At the GGA-PBEsol level, CdHfSi₂O₇ in C2 (-1.6% biaxial strain in the (100) plane) shows a m_h* (harmonic average over directions) of 1.880 mₑ, an E(ε) − E(0) of 4.366 meV per atom and an average in-plane stress (σ_xx + σ_yy)/2 (tensile > 0) of -3.360 GPa. According to GGA-PBE, Mg₂AuAg in Fm3̄m (-1.5% biaxial strain in the (111) plane) (remark: doubtful) has an E(ε) − E(0) of 4.038 meV per atom. At the GGA-PBEsol level, CdCo₂O₃ in P3m1 (at 16 GPa) shows a V/N of 11.2 Å^3/atom. According to r²SCAN, NaGeI3 in R3m has a density of 3.477 g/cm^3, a mean distance to the closest neighbouring atom of 2.827 angstrom, a lattice constant a of 8.337 angstrom, a c-axis lattice parameter of 11.34 angstrom and an average nearest-neighbor distance at the 3-coordinate Na site of 3.151 angstrom. According to MACE-MPA-0 (machine-learned potential), Mg3Sb2As2P2 in Cmm2 (+1% uniaxial strain along [010]) has an E(ε) − E(0) of 0.271 meV per atom and a uniaxial stress (tension positive) of 0.326 GPa. At the GGA-PBEsol level, Sn₃Si₇ in Imm2 (remark: doubtful: the gap is so narrow that the bands may be inverted) shows a CBM effective mass of 0.26 mₑ. According to HSE06@PBE, hafnium(IV) silicate in F4̄3m has a theoretical band gap E_g of 6.41 eV. Measurements on HfSiO4 (amorphous) find a band gap of 6.0 eV. According to GGA-PBE, Ta₆PtAl in Pm3̄ (on the lattice of Mo6PtAl) has a N(E) within ~0.2 eV of E_F of 1.131 states/eV per atom. According to GGA-PBE, AuNbCSn in P3m1 (at 0.5 GPa) has a lattice constant a of 3.637 angstrom, a c-axis lattice parameter of 6.913 angstrom, a density of 8.820 g/cm^3 and a mean distance to the closest neighbouring atom of 2.185 angstrom. According to LDA, Mg₃SeTe₂ in Imm2 (+0.75% biaxial strain in the (010) plane) has a V/N of 29.9 Å^3/atom. At the GFN1-xTB (tight binding) level, MoRu₉ in P6̄m2 (-1.5% biaxial strain in the (0001) plane) shows an E(ε) − E(0) of 9.046 meV per atom and an average in-plane stress (σ_xx + σ_yy)/2 (tensile > 0) of -7.146 GPa. At the GGA-PBE level, Mg₂Bi in P6̄m2 shows a density of 5.382 g/cm^3, a mean distance to the closest neighbouring atom of 3.127 angstrom, a lattice constant a of 5.146 angstrom, a c-axis lattice parameter of 3.466 angstrom and a smallest separation between any bismuth atom and another atom of 2.971 angstrom. According to GGA-PBEsol, Sn₂Ge₃Si₃ in Cm has a lattice constant a of 13.52 angstrom, a cell length b of 4.095 angstrom, a c-axis lattice parameter of 7.128 angstrom, a density of 4.609 g/cm^3, a mean distance to the closest neighbouring atom of 2.446 angstrom and a β (conventional cell) of 99.84 degrees. At the r2SCAN+D3(BJ)-ATM level, SrHgPCl in Pmm2 shows a V/N of 27.2 Å^3/atom. At the GGA-PBEsol level, GeSiC2 in R3m (-1% biaxial strain in the (11-20) plane) shows a V/N of 10.9 Å^3/atom. According to GGA-PBE, open-framework elemental silicon (Si24) (at 6 GPa) has a V/N of 20.6 Å^3/atom. Experiment gives Si (Fd-3m) at ambient pressure a volume of 20.02 Å³/atom (diffraction).